Simulation summary

When Ba7Ru8O24 [Pm-3m] is calculated with r²SCAN, the volume is 13.1 Å³ per atom.

When RhO(OH) [Pnma] (no spin) is calculated with r2SCAN+U, the volume is 8.7 Å³ per atom.

We ran r²SCAN on Li2NiCuH6 [Fm-3m] and found that its volume is 7.1 Å³ per atom.

We ran HSEsol on Ga3AsP3H3 [P63mc] (spin polarization neglected) and found that its volume is 17.2 Å³ per atom.

We ran r²SCAN on Sc2Zr3N6 [C2/m] and found that its volume is 12.8 Å³ per atom.

We ran r2SCAN+rVV10 on CsBaAsSe4 [Pnma] and found that its volume is 33.6 Å³ per atom.

We ran optB86b-vdW on CsCuScTe3 [Cmcm] and found that its volume is 31.7 Å³ per atom.

Experiment gives CF4 (C2/c) a volume of 13.28 Å³/atom (diffraction). We ran r2SCAN+rVV10 on CF4 [I-43m] and found that its volume is 13.2 Å³ per atom.

When Mg3InGaSn3Sb8 [P-4] is calculated with r²SCAN, the volume is 34.0 Å³ per atom.

We ran r²SCAN on LiTaO2 [P63/mmc] and found that its volume is 9.5 Å³ per atom.

When HfB2O5 [P21/c] is calculated with r²SCAN, the volume is 8.5 Å³ per atom.

When WMoS4 [P-3m1] is calculated with r2SCAN+rVV10, the volume is 18.1 Å³ per atom.

When Ti4AlSiN2 [Amm2] is calculated with r²SCAN, the volume is 12.5 Å³ per atom.

As measured, Zn2GeO4 (R-3) has a volume of 13.41 Å³/atom (diffraction). When Zn2GeO4 [I-42d] is calculated with r²SCAN, the volume is 12.0 Å³ per atom.

When MnPt3O8 [P2/m] is calculated with HSE, the volume is 12.6 Å³ per atom.

We ran r²SCAN on Ho2NiB10 [Pbam] and found that its volume is 9.7 Å³ per atom.

We ran r²SCAN on CaYHf2N4 [Imma] and found that its volume is 12.9 Å³ per atom.

We ran r²SCAN on Sc14TiS18 [C2/m] and found that its volume is 18.9 Å³ per atom.

We ran r²SCAN on Lu3Mg2AlTi2O12 [I41/acd] and found that its volume is 11.5 Å³ per atom.

When Sn4GePI [I-4] is calculated with r2SCANh, the volume is 30.9 Å³ per atom.

We ran r²SCAN on YGe2Si6O [R-3m] and found that its volume is 19.6 Å³ per atom.

When Be3P2 [I-42d] is calculated with r²SCAN, the volume is 13.2 Å³ per atom.

When Li2In2AlGe2As [Cc] is calculated with r²SCAN, the volume is 21.6 Å³ per atom.

Measurements on FeTe2 (Pnnm) find a volume of 21.44 Å³/atom (diffraction). We ran r²SCAN on marcasite FeTe2 [Pnnm] and found that its volume is 21.2 Å³ per atom.

When BaAgBiSe3 [P21/m] is calculated with r2SCAN+rVV10, the volume is 28.6 Å³ per atom.

We ran r2SCANh on BaAu2SiS4 [C2221] and found that its volume is 24.4 Å³ per atom.

We ran r2SCAN+rVV10 on NaCuIn2Te4 [I-42m] and found that its volume is 33.3 Å³ per atom.

We ran HSE on Bi3RuO7 [P-1] and found that its volume is 14.5 Å³ per atom.

We ran r²SCAN on Pd5Cd2In2 [I4/mmm] and found that its volume is 16.9 Å³ per atom.

When Ni5GeO8 [C2/m] is calculated with r2SCAN+U, the volume is 10.0 Å³ per atom.

When Ba3Al2ThO8 [P21] is calculated with r²SCAN, the volume is 15.5 Å³ per atom.

When NaLaAl4Si4 [C2/m] is calculated with r²SCAN, the volume is 21.5 Å³ per atom.